C10H7NS (P-1): calculated and measured properties

### Volume
| source | value | notes |
|---|---|---|
| r2SCAN+rVV10 | 10.74 Å³/atom | calculated |
| measured | 11.19 Å³/atom | 100 K, diffraction |